First-principles data

Compound & Symmetry & Case & Functional & Result & measured \\
\hline
InGa$_{3}$O$_{6}$ & Cm & ε_[001] = -2%, uniaxial & DFT (PBE) & a-axis lattice constant 12.72 Å; b-axis lattice constant 3.162 Å; c lattice constant 6.024 Å; D$_{calc}$ 5.920 g/cm³; average nearest-neighbor distance ⟨d$_{NN}$⟩ 1.932 Å; shortest bond length from In to its first coordination sphere 2.016 Å & - \\
InAlSb$_{2}$ & P$\bar{4}$m2 & ε_[001] = +1.6%, uniaxial & DFT (PBEsol) & a-axis lattice constant 4.449 Å; c lattice constant 6.403 Å; D$_{calc}$ 5.049 g/cm³; average nearest-neighbor distance ⟨d$_{NN}$⟩ 2.712 Å; shortest bond length from Al to its first coordination sphere 2.683 Å; longest center-to-vertex distance in the Al coordination polyhedron 2.683 Å & - \\
KNa3In2Al2 & P-4m2 & - & DFT (PBEsol) & a-axis lattice constant 5.135 Å; c lattice constant 7.287 Å; D$_{calc}$ 3.385 g/cm³; average nearest-neighbor distance ⟨d$_{NN}$⟩ 3.127 Å; shortest bond length from Al to its first coordination sphere 3.106 Å; longest center-to-vertex distance in the Al coordination polyhedron 3.773 Å & - \\
α-cristobalite GeO2 & P41212 & -0.5% uniaxial strain along [110] & DFT (PBEsol) & a-axis lattice constant 4.971 Å; c lattice constant 7.191 Å; D$_{calc}$ 3.911 g/cm³; average nearest-neighbor distance ⟨d$_{NN}$⟩ 1.753 Å; shortest bond length from Ge to its first coordination sphere 1.753 Å; longest center-to-vertex distance in the Ge coordination polyhedron 1.756 Å & unstrained GeO2 (phase not stated): density = 4.28 g/cm³; unstrained GeO2 (α-cristobalite type, P41212): a = 4.99, c = 7.06 Å \\
La$_{4}$PbSb$_{2}$ & I$\bar{4}$2d & +0.8% (001) biaxial strain & DFT (PBE) & a-axis lattice constant 9.853 Å; c lattice constant 9.745 Å; D$_{calc}$ 7.065 g/cm³; average nearest-neighbor distance ⟨d$_{NN}$⟩ 3.248 Å; shortest bond length from La to its first coordination sphere 3.238 Å; longest center-to-vertex distance in the La coordination polyhedron 3.823 Å & - \\
MgZn$_{2}$Te$_{3}$ & P3m1 & at 2 gigapascals & DFT (PBE) & a-axis lattice constant 4.371 Å; c lattice constant 10.79 Å; D$_{calc}$ 5.005 g/cm³; average nearest-neighbor distance ⟨d$_{NN}$⟩ 2.659 Å; average Te-site bond length (4 nearest neighbors) 2.684 Å & - \\
ScZrCo2In & Cmmm & at 2.5 GPa & DFT (LDA) & a-axis lattice constant 9.629 Å; b-axis lattice constant 9.901 Å; c lattice constant 3.266 Å; D$_{calc}$ 7.868 g/cm³; average nearest-neighbor distance ⟨d$_{NN}$⟩ 2.532 Å; shortest bond length from Co to its first coordination sphere 2.335 Å & - \\
Mn$_{2}$FeTe$_{3}$ & R32 & -2.25% (0001) biaxial strain & DFT (PBE) & a-axis lattice constant 7.097 Å; c lattice constant 17.11 Å; D$_{calc}$ 7.324 g/cm³; average nearest-neighbor distance ⟨d$_{NN}$⟩ 2.697 Å; shortest bond length from Fe to its first coordination sphere 2.643 Å; longest center-to-vertex distance in the Fe coordination polyhedron 3.261 Å & - \\
AgCoFeF$_{6}$ & P4$_{2}$nm & - & PBE+U & a-axis lattice constant 5.041 Å; c lattice constant 9.692 Å & - \\
orthorhombic zinc silicon nitride & - & ε_[010] = -1.5%, uniaxial & DFT (PBE) & a-axis lattice constant 5.309 Å; b-axis lattice constant 6.215 Å; c lattice constant 5.086 Å; D$_{calc}$ 4.809 g/cm³; average nearest-neighbor distance ⟨d$_{NN}$⟩ 1.821 Å; shortest bond length from Si to its first coordination sphere 1.744 Å & ZnSiN2 (Pna21): a = 5.246, b = 6.28, c = 5.022 Å (powder XRD, on the paper's own axes) \\
HfTiCr$_{2}$N$_{4}$ & P2/m & - & DFT (PBEsol) & a-axis lattice constant 4.986 Å; b-axis lattice constant 3.055 Å; c lattice constant 5.275 Å; D$_{calc}$ 8.536 g/cm³; average nearest-neighbor distance ⟨d$_{NN}$⟩ 2.084 Å; β angle of the conventional unit cell 110.7 deg & - \\
K2Sn2Se5 & C2/c & -1% biaxial strain in the (010) plane & DFT (PBEsol) & a-axis lattice constant 11.43 Å; b-axis lattice constant 8.308 Å; c lattice constant 11.77 Å; D$_{calc}$ 4.435 g/cm³; average nearest-neighbor distance ⟨d$_{NN}$⟩ 2.719 Å; shortest bond length from K to its first coordination sphere 3.269 Å & - \\
MnBi$_{2}$Se$_{4}$ & C2/m & -0.5% (001) biaxial strain & DFT (PBEsol) & a-axis lattice constant 12.99 Å; b-axis lattice constant 4.001 Å; c lattice constant 15.09 Å; D$_{calc}$ 7.385 g/cm³; average nearest-neighbor distance ⟨d$_{NN}$⟩ 2.683 Å; shortest bond length from Mn to its first coordination sphere 2.540 Å & MnBi2Se4 (C2/m): a = 13.357, b = 4.073, c = 15.301 Å (single crystal, 4.2 K, single-crystal neutron diffraction, on the paper's own axes) \\
antifluorite Rb2Se & Fm-3m & - & DFT (r2SCAN) & a-axis lattice constant 8.052 Å; D$_{calc}$ 3.179 g/cm³; average nearest-neighbor distance ⟨d$_{NN}$⟩ 3.487 Å; shortest bond length from Rb to its first coordination sphere 3.487 Å; longest center-to-vertex distance in the Rb coordination polyhedron 3.487 Å & a = 8.019 Å (diffraction), density = 3.22 g/cm³ \\
CoNi$_{4}$Si$_{10}$ & C2/m & ε_[010] = -1.5%, uniaxial & DFT (PBE) & a-axis lattice constant 12.71 Å; b-axis lattice constant 3.776 Å; c lattice constant 9.406 Å; D$_{calc}$ 4.836 g/cm³; average nearest-neighbor distance ⟨d$_{NN}$⟩ 2.326 Å; shortest bond length from Si to its first coordination sphere 2.316 Å & - \\
MnFe$_{2}$Ni$_{9}$ & Cmmm & +1.5% (100) biaxial strain & DFT (PBEsol) & a-axis lattice constant 4.897 Å; b-axis lattice constant 15.06 Å; c lattice constant 3.550 Å; D$_{calc}$ 8.817 g/cm³; average nearest-neighbor distance ⟨d$_{NN}$⟩ 2.442 Å; shortest bond length from Ni to its first coordination sphere 2.428 Å & - \\